Computed values

1. rhombohedral V4TiC5 [R-3m]: r2SCAN+D3(BJ) V/N 9.0 Å³/atom
2. trigonal PdNi2InSb [P3m1], +3% biaxial strain in the (0001) plane: PBEsol near-Fermi-level density of states (DOS, window half-width ≈ 0.2 eV) 0.550 states/eV per atom, strain energy per atom 25.54 meV/atom, avg. in-plane stress (+ = tension) 8.033 GPa
3. trigonal KAcFeH6 [P3m1]: r2SCAN lowest zone-center optical phonon frequency (negative if imaginary) 124.5 1/cm
4. CuZnInSe3 [Cm]: r2SCAN elastic-constant Debye temperature TD 247.2 K; vs observed: CuZnInSe3 (alloy, F-43m): Debye temperature 223 K (calorimetric, fit of Cp/T against T² below 6 K)
5. orthorhombic VSe [Cmcm], +3% uniaxial strain along [010], other dimensions held: LDA+U net magnetization 0.00 μB per atom
6. CoCu4Al2 [R-3m]: r2SCAN (remark: doubtful: it includes the strain energy of another functional's geometry) formation energy per atom -0.07 eV atom⁻¹
7. trigonal CoAu3Al4 [P-3m1], on the lattice of CoAu3Sn4: r2SCAN near-Fermi-level density of states (DOS, window half-width ≈ 0.2 eV) 0.548 states/eV per atom
8. Sr2Ni2SiGe5 [Amm2]: MACE-MPA-0 (machine-learned potential) bulk elastic modulus 75 GPa
9. orthorhombic ordered GeS0.5Se0.5 [Pmn21]: r2SCAN+rVV10 V/N 22.3 Å³/atom
10. tetragonal BaMgAuSi2 [I-4m2]: LDA near-Fermi-level density of states (DOS, window half-width ≈ 0.2 eV) 0.288 states/eV per atom
11. rhombohedral MgTi3Cu4 [R-3m]: SevenNet-0 (machine-learned potential) GH 23.09 GPa, Young's modulus (Voigt–Reuss–Hill average) 64.30 GPa, elastic stiffness coefficient c11 139.4 GPa, elastic stiffness coefficient c12 85.32 GPa, elastic stiffness coefficient c13 78.25 GPa, elastic stiffness coefficient c33 136.8 GPa
12. monoclinic YSeF [C2/m]: r2SCAN+D3(BJ) volumetric mass density 4.936 g/cc, average nearest-neighbor distance 2.483 Å, lattice parameter a 9.752 Å, length of lattice vector b 3.985 Å, c lattice constant 6.772 Å, conventional-cell β 107.2 deg